Calculated properties

Compound  Space group  Case  Functional  Remark  Highest-frequency Γ mode without LO–TO splitting [1/cm]  experiment
YFI₂  P6₃/mmc, hexagonal  +3% biaxial strain in the (11-20) plane, other dimensions held  rVV10  without LO-TO splitting  277  -
Cu₂Rh  P3̄m1, trigonal  -  HISS  without LO-TO splitting  237  -
NaHSe  P2₁/m, monoclinic  -  HSE06  without LO-TO splitting  2365  -
CoB₂O₄  C2/c, monoclinic  -  PET-OMat-S (machine-learned potential)  not the ground state; without LO-TO splitting  1095  -
GaSeF  R3m, rhombohedral  at 6 GPa  LDA  without LO-TO splitting  606  -
ordered Hg₀.₅Zn₀.₅Se₀.₅Te₀.₅  P3m1, trigonal  -  PBEsol  without LO-TO splitting  219  -
Ti₄N₅  I4/m, tetragonal  -  PBEsol  without LO-TO splitting  635  -
SnPb₂S₂Te  P3̄m1, trigonal  at 6 GPa  PBEsol  without LO-TO splitting  241  -
NbScP₂  R3̄m, rhombohedral  -  PBEsol  without LO-TO splitting  373  -
ordered In₀.₇₅Ga₀.₂₅Te  Cmcm, orthorhombic  -  SevenNet-0 (machine-learned potential)  without LO-TO splitting  191  -
BeZn4S4Se  R3m  -  MACE-MPA-0 (machine-learned potential)  without LO-TO splitting  551  -
SnPb₃SeTe₃  P4/mmm, tetragonal  +3% biaxial strain in the (001) plane, other dimensions held  r²SCAN  without LO-TO splitting  122  -
Zn₂Ca₂OSe₂F₂  I4/mmm, tetragonal  -  PBEsol  without LO-TO splitting  494  -
ordered Na₁.₅Li₀.₅SrO₂  Cm, monoclinic  -2% biaxial strain in the (100) plane  PBEsol  without LO-TO splitting  481  -
2H-MoTe2  P63/mmc  -  r2SCAN+rVV10  without LO-TO splitting  293  highest zone-centre phonon 290 cm⁻¹ (micro-Raman)
Hf3Rh  Fm-3m  on the lattice of Nb3Rh  PET-OMat-S (machine-learned potential)  without LO-TO splitting  161  -
ZnCd₅SeS₃Te₂  Cm, monoclinic  -1% biaxial strain in the (010) plane  Stillinger-Weber (force field)  without LO-TO splitting  409  -
ScPSe₃  P2₁/m, monoclinic  -  PET-OMAD-S+D3(BJ) (machine-learned potential)  without LO-TO splitting  353  -
powellite (MoCaO₄)  -  +3% uniaxial strain along [110]  PET-OMAD-S (machine-learned potential)  without LO-TO splitting  862  unstrained MoCaO4 (I41/a): highest zone-centre phonon 877 cm⁻¹ (Raman spectroscopy)
ScGa₅InSb₇  R3m, rhombohedral  -  PET-OMat-S+D3(BJ) (machine-learned potential)  without LO-TO splitting  250  -
ordered BaS₀.₂₅Se₀.₇₅  Pmmm, orthorhombic  -  r²SCAN  without LO-TO splitting  184  -
Ta₂BaO₆  Pbam, orthorhombic  -  N12  without LO-TO splitting  842  -
Al₂In₅P₄As₃  R3m, rhombohedral  +0.8% biaxial strain in the (0001) plane  r²SCAN  without LO-TO splitting  434  -
HfK₂TeO₆  Fm3̄m, cubic  -1.2% uniaxial strain along [001]  r²SCAN  without LO-TO splitting  864  -
ordered PbSe₀.₇₅Te₀.₂₅  R3m, rhombohedral  -  PBEsol  without LO-TO splitting  161  -
InAl2N3  P3m1  +0.75% biaxial strain in the (10-10) plane  r²SCAN  without LO-TO splitting  833  -
BeCdSe2  P-4m2  -  PBEsol  without LO-TO splitting  490  -
NiPtTi₂Ge₂  R3m, rhombohedral  +2% uniaxial strain along [0001]  PBEsol  without LO-TO splitting  288  -
ordered YIn₀.₅Ga₀.₅N₂  Amm2, orthorhombic  -  HSE06  without LO-TO splitting  608  -
Ti4GaSn  P-6m2  -1.5% biaxial strain in the (11-20) plane  PET-OMAD-S (machine-learned potential)  without LO-TO splitting  321  -
ordered Sn₀.₅Ge₀.₅O  P4/nmm, tetragonal  -1% uniaxial strain along [100]  rev-vdW-DF2  without LO-TO splitting  519  -
Ta2CoRu5  I4/mmm  at 6 GPa  HSE06  without LO-TO splitting  265  -